orthorhombic MgZnO2 (100) (Pmn2_1), t_film = 5.0 Å by PBE+D3(BJ) → theoretical lowest direct band-gap energy E_dir 2.343 eV [measured: MgZnO2 (alloy, P63mc): band gap 4.5 eV (film)]
orthorhombic germanium selenide, isolated sheet, 3-layer by GGA-PBE → theoretical lowest direct band-gap energy E_dir 0.953 eV [measured: GeSe (Pnma): smallest direct gap 1.52 eV (nanostructure, 4 layers, diffuse reflectance)]
NaCl-type sodium iodide by HSE → theoretical lowest direct band-gap energy E_dir 4.767 eV [measured: band gap 5.9 eV]
rhombohedral Y3In2N5 (11-20) (R-3m), t_film = 6.9 Å by GGA-PBE → theoretical lowest direct band-gap energy E_dir 0.519 eV